Calculated properties

Compound	Space group	expt.	Theory	Mean atomic volume [Å³/atom]
As2Se3	P21/c	volume 25.62 Å³/atom (diffraction)	HSE06+D3	24
rhombohedral MgZnNi$_{3}$O$_{8}$	R3m	-	r2SCAN+U	10
monoclinic CaMn$_{4}$O$_{8}$	P2$_{1}$/c	-	r2SCAN+U	11
hexagonal NaSrAs	P-62m	volume 27.04 Å³/atom (diffraction)	r2SCAN+rVV10	27
orthorhombic NaTlS$_{2}$	Pna2$_{1}$	-	r2SCAN+rVV10	28
orthorhombic Sc$_{4}$CO	Imma	-	r2SCAN meta-GGA	16
monoclinic SrPd$_{3}$P$_{2}$	C2/m	-	r2SCAN meta-GGA	17
pyrochlore Er$_{2}$V$_{2}$O$_{7}$	-	-	r2SCAN meta-GGA	11
triclinic Au$_{4}$Mo$_{5}$O$_{17}$	P-1	-	HSE06 hybrid DFT	23
Mg3TiNi2	Fd-3m	-	r2SCAN meta-GGA	16
monoclinic tricobalt tetraselenide	-	volume 16.40 Å³/atom (diffraction)	r2SCAN+rVV10	17
CsRb(SH)2	I4/m	-	r2SCAN+rVV10	24
rhombohedral CdZnTeSe	R3m	-	r2SCAN meta-GGA	29
hexagonal pentacopper silicide (Cu$_{5}$Si)	P-62m	-	r2SCAN meta-GGA	11
Na2CdTeS	Ima2	-	r2SCAN meta-GGA	28
rhombohedral CaNi$_{4}$O$_{8}$	R-3m	-	r2SCAN meta-GGA	12
PrBiSe2	R-3m	-	r2SCAN+rVV10	34
SbAs3Se6	P-1	-	r2SCAN+rVV10	27
monoclinic K$_{3}$Hg$_{4}$F$_{12}$	Pm	-	r2SCAN+rVV10	17
monoclinic ScMoO$_{4}$	P2/c	-	r2SCAN0	11
trigonal SrMg$_{2}$P$_{2}$	P-3m1	-	r2SCAN+rVV10	23
tetragonal sodium aluminium hydride	-	volume 11.92 Å³/atom (diffraction)	optB86b-vdW	11
hexagonal BaTiO3	P63/mmc	volume 13.21 Å³/atom (296 K, diffraction)	r2SCAN meta-GGA	13
pyrite-type rhodium ditelluride	-	volume 22.27 Å³/atom (diffraction)	r2SCAN meta-GGA	23